Q: What does r²SCAN give for YNi4Ge in Cccm?
A: The bulk modulus B0 is 162 GPa.

Q: What does PBEsol ΔSCF, scaled to measurement give for Rb3GdSc2O6 in P6322?
A: The estimated lowest 4f→5d absorption energy of Ce³⁺ is 2.09 eV.